{"compound": "Ni2MoTe6", "space_group": "C2/m", "method": "HSE06", "remark": "not the ground state; doubtful: the cells may differ in a second way, such as a distortion that only some of them made, so their differences needn't come from the stated change", "density of states within about 0.2 eV of the Fermi level [states/eV per atom]": 0.291, "largest spin moment on one atom [μB]": 2.281}
{"compound": "NbW₂", "space_group": "Cmcm", "method": "PBEsol", "density of states within about 0.2 eV of the Fermi level [states/eV per atom]": 0.413}
{"compound": "NiRu₇", "space_group": "P-6m2", "method": "LDA", "density of states within about 0.2 eV of the Fermi level [states/eV per atom]": 1.121}
{"compound": "Ga₂Lu₃Mg₃Ni", "space_group": "P-62m", "method": "r2SCAN", "remark": "doubtful", "density of states within about 0.2 eV of the Fermi level [states/eV per atom]": 0.522}
{"compound": "AgScSi₂", "space_group": "P4/nmm", "method": "r2SCAN", "density of states within about 0.2 eV of the Fermi level [states/eV per atom]": 0.431}
{"compound": "FePdPt₂", "space_group": "Pmmm", "system": "on the lattice of FePt2Ni", "method": "rVV10", "density of states within about 0.2 eV of the Fermi level [states/eV per atom]": 1.002, "mean Fermi velocity [10⁵ m/s]": 3.525, "spin polarisation near the Fermi level [%]": 3.06, "largest spin moment on one atom [μB]": 2.987, "magnetocrystalline anisotropy (positive for an easy axis) [meV/atom]": -0.371, "magnetocrystalline anisotropy per volume (positive for an easy axis) [MJ/m³]": -4.235}
{"compound": "fcc Ir", "space_group": "Fm-3m", "system": "+4.5% shear strain between [110] and [001]", "method": "PBEsol", "density of states within about 0.2 eV of the Fermi level [states/eV per atom]": 0.912, "mean Fermi velocity [10⁵ m/s]": 7.838, "energy relative to the unstrained cell [meV/atom]": 25.91, "shear stress [GPa]": 13.17}
{"compound": "L12 Pd₃Y", "method": "LDA", "density of states within about 0.2 eV of the Fermi level [states/eV per atom]": 0.526, "mean Fermi velocity [10⁵ m/s]": 4.298}
{"compound": "tetragonal Ge₂Mo", "system": "-1.2% biaxial strain in the (100) plane", "method": "PBEsol", "density of states within about 0.2 eV of the Fermi level [states/eV per atom]": 0.213, "mean Fermi velocity [10⁵ m/s]": 4.050, "energy relative to the unstrained cell [meV/atom]": 5.512, "mean in-plane stress, positive in tension [GPa]": -4.837}
{"compound": "AgCuNiPtTi₄", "space_group": "Pmm2", "method": "PBEsol", "density of states within about 0.2 eV of the Fermi level [states/eV per atom]": 1.130, "spin polarisation near the Fermi level [%]": 0.69, "largest spin moment on one atom [μB]": 0.177}
{"compound": "Ge₂U", "space_group": "Cmmm", "system": "+4.5% biaxial strain in the (100) plane", "method": "HSE06", "density of states within about 0.2 eV of the Fermi level [states/eV per atom]": 0.421, "spin polarisation near the Fermi level [%]": 10.00, "largest spin moment on one atom [μB]": 1.825, "experimental value": "unstrained Ge2U (Cmmm): ordered moment = 1.42 μB (for U)"}
{"compound": "Pt₃ReSi₄Y₂", "space_group": "P-4m2", "method": "WC", "density of states within about 0.2 eV of the Fermi level [states/eV per atom]": 0.372}
{"compound": "CuRuW", "space_group": "I4mm", "method": "HSE06", "density of states within about 0.2 eV of the Fermi level [states/eV per atom]": 0.535, "mean Fermi velocity [10⁵ m/s]": 3.627}
{"compound": "GeSb₃Zn₄", "space_group": "Pm-3m", "system": "on the lattice of Au4GeSb3", "method": "LDA", "density of states within about 0.2 eV of the Fermi level [states/eV per atom]": 0.488}
{"compound": "EuRh₂", "space_group": "Fd-3m", "system": "-2.4% biaxial strain in the (001) plane", "method": "PBEsol+U", "density of states within about 0.2 eV of the Fermi level [states/eV per atom]": 1.378, "spin polarisation near the Fermi level [%]": 45.68, "largest spin moment on one atom [μB]": 6.688}
{"compound": "Mg2Hf2Ti", "space_group": "I4/mmm", "method": "PBEsol", "density of states within about 0.2 eV of the Fermi level [states/eV per atom]": 0.700}